Compound, Space group, Case, Functional, Remark, Result, experiment
LiBC₅, Amm2, -, RPBE, -, average DOS within approximately ±0.2 eV of the Fermi level 0.022 states/eV per atom, -
CdHg2SeTe2, P3m1, "neutral Hg vacancy (next to 1 Se and 3 Te), 24-atom cell", DFT (r2SCAN), "doubtful: the moment doesn't fit the electron count, so bands are partly filled on this k-mesh", net magnetic moment of the simulation cell (spin only) 0.778 μB; largest atomic spin magnetic moment 0.069 μB, -
BaCd₂Sb₂ (barium cadmium antimonide), P3̄m1, "(101̄1) surface plane, 11.2 Å slab", PET-MAD-S 1.6 (machine-learned potential), -, surface energy 0.35 J/m^2, -
H₂FeO₂, P3̄m1, "ultrathin sheet, 2 ML", rev-vdW-DF2, -, magnetic moment per atom 0.80 μB per atom, -
VOTe, Cmmm, -, SevenNet-0 (machine-learned potential), -, V/N 18.3 Å³/atom, -
Al6AsNSb4, P3m1, -, PET-OMAD-S (machine-learned potential), doubtful: the cell and its end members may not have kept one structure, "E_mix (ref. Al₃AsSb₂ and Al₃NSb₂, both P3m1) 26.38 meV/atom", -
Pb6SeSTe4, Cmmm, -, MACE-MPA-0 (machine-learned potential), -, Voigt–Reuss–Hill shear modulus 19.63 GPa; polycrystalline Young's modulus (Hill) 50.35 GPa; highest Γ-point phonon frequency of the simulation cell 181.1 1/cm; ν (Hill average) 0.282; longitudinal sound velocity vl (polycrystalline) 2.890 km/s; shear sound speed (polycrystalline) 1.591 km/s, -
Zr, -, "(0001)-oriented slab, ≈13 Å thick, Zr → Ti substitution at the outermost Zr sites", DFT (PBE), -, magnetic moment per atom 0.33 μB per atom, -
SnSb2STe3, Cm, -, DFT-LDA, -, calculated E_gap 0.00 eV, -
GaAlN2, Pm, "O substituting for N (site 6 of 6), 1 in 12", DFT (PBEsol), -, calculated largest gap near EF 1.690 eV; calculated electronic gap between occupied and empty levels 0.000 eV, -
VPBr, P6₃mc, "selenium on the bromine site, 1 out of 8", PBE+D3(BJ), -, average DOS within approximately ±0.4 eV of the Fermi level 0.632 states/eV per atom; spin polarisation near the Fermi level -0.68 %; net magnetic moment of the simulation cell (spin only) 4.158 μB; largest atomic spin magnetic moment 0.490 μB, -
GeSb₂Se₂Te₂, R3m, "phosphorus on the tellurium site (next to 3 Sb), 1 out of 8", SevenNet-l3i5 (machine-learned potential), doubtful: it includes the strain energy of another functional's geometry, substitution energy 0.49 eV, -
1T-TiTe₂, -, "ultrathin sheet, 4 ML", r²SCAN+D3(BJ)-ATM, -, electron work function 5.00 eV, "TiTe2 (1T-CdI2 type, P-3m1): work function = 5.5 eV ((001) face, very-low-energy electron diffraction)"
In₂Ga₂S₃Se, Pm, "cadmium on the indium site (next to 1 Ga, 2 S and 1 Se), 1 out of 8", DFT-LDA, doubtful: it includes the strain energy of another functional's geometry, substitution energy 2.02 eV, -
beta-Sn3N4, P63/m, "neutral Li interstitial, 28-atom cell, N-rich", DFT (r2SCAN), doubtful: it includes the strain energy of another functional's geometry, defect formation enthalpy ΔHf -0.83 eV, -
Mg₂PBr (112̄0), R3m, 16.9 Å slab, PBE+D3(BJ), -, calculated E_gap 0.86 eV, -